Simulation summary

We ran GGA-PBEsol on Ti2Ag [I4/mmm, No. 139] and found that its mean density of states in a window of roughly ±0.4 eV centred on EF is 0.761 states/eV per atom. When Hg2Zn2Se2TeS [R3m, No. 160] is calculated with HSE03, the calculated energy gap is 0.4 eV. When tetragonal Sr2NiMoO6 is calculated with GGA-PBE, the max. atomic spin moment ms is 1.703 μB. In the lab, it shows an ordered moment of 1.88 μB (for Ni, 20 K, neutron powder diffraction). When a (010)-oriented film of TiGeSi (about 9 Å thick (on the ordered crystal's own axes), with C for the outermost Ge) is calculated with GGA-PBE, the vacuum work function is 3.2 eV. We ran LDA on a 2D sheet of PbSnO2 [P4mm, No. 99] (2 layers) (remark: doubtful) and found that its electron affinity (EA) is 4.5 eV. When a neutral S_Na center (site 2 of 2) in β-NaS (32-atom cell) is calculated with GGA-PBE, the cell spin magnetic moment is 0.997 μB and the max. atomic spin moment ms is 0.263 μB. We ran LDA on the (010) surface of CoNiSi2 [Pmc21, No. 26] (11.6 Å film) and found that its vacuum work function is 4.2 eV. We ran optB88-vdW on the (11-20) surface of rhombohedral perovskite BiAlO3 (10.7 Å film) and found that its calculated min. direct gap is 2.248 eV. We ran PET-MAD-S 1.6 (machine-learned potential) on Hf2Zr2C3 [R3m, No. 160] and found that its polycrystalline shear modulus in the Voigt-Reuss-Hill approximation is 90.03 GPa, its E_Hill is 220.8 GPa, its C11 is 320.7 GPa, its C12 is 74.33 GPa, its C13 is 47.44 GPa and its C33 is 244.9 GPa. When PtFeNi6 [Fm-3m] is calculated with GGA-PBEsol, the mean density of states in a window of roughly ±0.4 eV centred on EF is 1.174 states/eV per atom, the DOS spin polarization near EF is -56.18 % and the max. atomic spin moment ms is 2.966 μB. When the (100) surface of LiBGeO4 [I-4] (9.0 Å film) is calculated with GGA-PBEsol, the mean nearest-neighbor separation is 1.568 Å, the slab thickness d between the centres of the outermost atoms is 8.164 Å and the min. internuclear distance is 1.441 Å. We ran GGA-PBEsol on Al2PAs [Cm] and found that its lattice constant a is 6.822 Å, its b-axis length is 3.939 Å, its c is 6.824 Å, its calculated density is 3.071 g cm⁻³, its mean nearest-neighbor separation is 2.392 Å and its average distance from Al to its 4 nearest neighbors is 2.413 Å.